| Compound | Symmetry | Functional | net spin moment [μB per atom] | expt. |
|---|---|---|---|---|
| MnGe | P2_13 | r2SCAN+rVV10 | 1.21 | saturation moment per atom 1 μB (cubic B20 (FeSi type), ceramic, high-field magnetisation) |
| Li5FeGe2O8 | C2 | PBE+U | 0.31 | - |
| Rh2CoPtAl4 | P4/mmm | PBEsol | 0.05 | - |
| FeV4S8 | F-43m | HSE06 | 0.46 | - |